Simulation summary

TiHfCN in R3m, neutral C vacancy, 28-atom cell by r²SCAN → mean density of states in a window of roughly ±0.4 eV centred on EF 0.301 states/eV per atom
InAlO3 in No. 161 by LDA → E_f -2.56 eV atom⁻¹
(0001) Sr3CrN3 surface in No. 176, thickness t = 13.1 Å by PBE (remark: doubtful) → mean density of states in a window of roughly ±0.2 eV centred on EF 0.222 states/eV per atom
HfNiSi2 in No. 31 by PBEsol → unit cell dimension a 3.837 Å, b lattice parameter 5.617 Å, lattice constant c 5.119 Å
(11-20) Mo2N surface in No. 166, thickness t = 5.8 Å by r²SCAN (remark: doubtful: it includes the strain energy of another functional's geometry) → surface energy per unit area 2.79 J/m²
Te2Se in C2, (100) surface, 7.2 Å film by PBEsol (remark: doubtful: the k-points may have missed a band edge, or a crossing of bands) → theoretical Eg 0.85 eV
normal spinel Zn2SnO4 in Fd-3m by PW91 → E_f -1.48 eV atom⁻¹
CdI2 in No. 160, isolated sheet, 1 layer thick by LDA → EA 4.23 eV
Sc3Sb2AsSe3Te6, isolated sheet by PW91 (remark: doubtful) → VBM depth below vacuum 5.83 eV
Zr2TiN3 in No. 71 by LDA (remark: doubtful: it includes the strain energy of another functional's geometry) → E_f -2.35 eV atom⁻¹
rock salt ScC in No. 225, point defect H_i^×, in the scandium-rich limit, using a cell of 54 atoms by LDA (remark: doubtful: it includes the strain energy of another functional's geometry) → ΔEf -1.09 eV
BeCl2 in No. 15, point defect Br_Cl, 1 of 20 replaced by rev-vdW-DF2 (remark: doubtful: it relaxed to a cell whose proportions differ from the given one's by over 8%) → energy of substitution 0.51 eV
(100) PtNiAl2 surface in No. 31, thickness t = 8.3 Å by LDA (VWN) → mean density of states in a window of roughly ±0.2 eV centred on EF 0.447 states/eV per atom
Al3Ga2P4Sb in Cm by PET-MAD-S 1.6 (machine-learned potential) → mean atomic volume 21.9 Å³ per atom
HfZrS4 in P-3m1, neutral Zr vacancy, 24-atom cell by HSE06 (remark: doubtful: the moment doesn't fit the electron count, so bands are partly filled on this k-mesh) → theoretical maximum bandgap in the neighbourhood of the Fermi energy 0.799 eV, theoretical occupied-unoccupied gap 0.000 eV, total spin moment ms of the cell 1 μB, max. atomic spin moment ms 0.128 μB
(11-20) CuPt-ordered Ga0.5Al0.5As surface, thickness t = 6.1 Å by MS2 (remark: doubtful: it includes the strain energy of another functional's geometry) → surface energy per unit area 0.84 J/m²
Hf3CN2 in P-3m1 by PET-OMat-S (machine-learned potential) → bulk elastic modulus 244 GPa
Li4Au2GaAs in Cm by PBEsol → mean density of states in a window of roughly ±0.4 eV centred on EF 0.234 states/eV per atom
TaNb3P3N in No. 6 by r²SCAN → mean interatomic distance between nitrogen and its 6 nearest neighbouring atoms 2.372 Å, mean interatomic distance between phosphorus and its 6 nearest neighbouring atoms 2.507 Å
(100) ordered Hf0.6Zr0.4N surface in No. 12, thickness t = 9.3 Å by PBE → surface energy per unit area 2.41 J/m²
(010) Ga2AlSbAs2 surface in No. 44, thickness t = 12.5 Å by PBE → theoretical Eg 0.66 eV
HfTiO4 in P21212, Zr substituting for Hf, 1 in 4 by r²SCAN (remark: doubtful: two programs disagree under PBEsol) → energy of substitution 0.48 eV
In3P2As in No. 25, point defect As_i^×, 24-atom host supercell by r²SCAN → total spin moment ms of the cell 0.999 μB, max. atomic spin moment ms 0.250 μB
wolframite-type MgWO4 in No. 13 by PBE → mean atomic volume 11.3 Å³ per atom [experiment: volume 11.00 Å³/atom (diffraction)]